Calculated properties

According to HSE, HgGeS(11-20) surface (P3m1) (slab thickness = 10.7 Å) has an electron affinity of 4.0 eV.
According to HSE, Ca4MgTe5(11-20) surface (R-3m) (slab thickness = 8.8 Å) has a calculated smallest direct gap of 2.510 eV.
At the EAM (force field) level, ZrTa2Fe3 (P4/mmm) shows a bulk modulus of 153 GPa.
At the r²SCAN level, Ga2Al2N3P (R3m) shows a lattice constant a of 3.281 Å and a lattice constant c of 33.04 Å.
According to AM05, CaY2O4 (Fd-3m) has a calculated band gap of 4.2 eV.
At the r²SCAN level, a neutral native Sc interstitial (Sc_i) in CsScS2 (R-3m) (28-atom supercell, elemental reference states) shows a formation energy of 2.1 eV.
At the PET-OMat-S (machine-learned potential) level, MnPd3PtZn3 (Pmmm) shows a shear modulus (Hill average) of 52.75 GPa, a Young's modulus (Hill average) of 140.9 GPa, a highest zone-centre vibration of the computed cell of 215.8 cm⁻¹, an energy of mixing from MnPd4Zn3 and MnPt4Zn3 in the Pmmm structure of -11.35 meV/atom, a Poisson's ratio (Hill average) of 0.335 and a longitudinal speed of sound in a polycrystal of 4.429 km/s.
At the rSCAN level, In3GaAl4SbAs7 (Pm) (remark: doubtful: it includes the strain energy of another functional's geometry) shows an energy of mixing from In3GaAl4Sb8 and In3GaAl4As8 in the Pm structure of 24.18 meV/atom.
At the HSE level, substitutional Fe on the Mn site (Fe_Mn) in hexagonal MnCoGe (P63/mmc) (25% Fe-doped) shows a net spin moment of the cell of 18.06 μB and a largest spin moment on one atom of 3.955 μB.
According to r²SCAN, BeZn3SeTe3(010) surface (Cm) (slab thickness = 10.3 Å) has a surface energy of 0.3 J/m².
As measured, La3HfSb5 (P63/mcm) has a = 9.577 Å (295 K, powder X-ray diffraction). According to r²SCAN, La3HfSb5 (P63/mcm) has a lattice constant a of 9.665 Å and a lattice constant c of 6.410 Å.
According to r²SCAN, Sc5Ru4Pt (P4/mmm) has a volume of 17 Å³ per atom.